DFT results

With GFN1-xTB (tight binding), we obtain for Bi2SeTe (P3m1) (biaxial ε∥ = +2%, (0001) plane) a volume of 29 Å³/atom.
With DFT-PBE, we obtain for S6Si2Sn (C2) a volume of 25 Å³/atom.
Calculations on tetragonal tungsten trioxide (P4/nmm) (+1% [110] uniaxial strain) with DFT-PBEsol yield a volume of 14 Å³/atom. Experimentally, unstrained WO3 (P4/nmm) has a volume of 13.83 Å³/atom (diffraction).
Calculations on Hf3Zr2C5 (C2/m) (+1.6% uniaxial strain along [001]) with DFT-r2SCAN yield a volume of 13 Å³/atom.